We ran HSE06@PBE on tetragonal NaNbO<sub>3</sub> (P4/mbm, no. 127) (+1% biaxial strain in the (100) plane) and found that its computed lowest direct band-gap energy E<sub>dir</sub> is 3.872 eV. Measurements on unstrained NaNbO3 (Pbcm) find a smallest direct gap of 4.45 eV (295 K, spectroscopic ellipsometry).
We ran PBE on GaAlO<sub>3</sub> (R3m, no. 160) and found that its computed lowest direct band-gap energy E<sub>dir</sub> is 2.771 eV. In experiments on GaAlO3 (alloy, R-3c), the band gap is 6.45 eV (film, XPS energy-loss onset).
When RbBr (Pm-3m, no. 221) (on the lattice of CsBr) is calculated with HSE06@PBE, the computed lowest direct band-gap energy E<sub>dir</sub> is 4.886 eV. Experiment gives unstrained RbBr (rocksalt, Fm-3m) a band gap of 7.4 eV.
When Al2PAs (R3m) (at 2 GPa) is calculated with GW (G0W0@PBE), the computed lowest direct band-gap energy E<sub>dir</sub> is 2.968 eV.
When Ta2O5 (Cmmm) (+1% biaxial strain in the (100) plane) is calculated with HSE06@PBE, the computed lowest direct band-gap energy E<sub>dir</sub> is 4.511 eV. Experimentally, unstrained Ta2O5 (Amm2) has a band gap of 4.0 eV (powder, diffuse reflectance).
We ran HSE06@PBE on CdZn<sub>5</sub>S<sub>6</sub> (P3m1, no. 156) (at 1 GPa) and found that its computed lowest direct band-gap energy E<sub>dir</sub> is 2.678 eV.
When ferroelectric orthorhombic HfO<sub>2</sub> is calculated with HSE06@PBE, the computed lowest direct band-gap energy E<sub>dir</sub> is 6.602 eV. As measured, HfO2 (phase not stated) has a smallest direct gap of 5.9 eV.
We ran GW (G0W0@PBE) on hexagonal CdTe and found that its computed lowest direct band-gap energy E<sub>dir</sub> is 1.512 eV. In the lab, CdTe (P63mc) shows a band gap of 1.47 eV (film, UV-Vis absorption).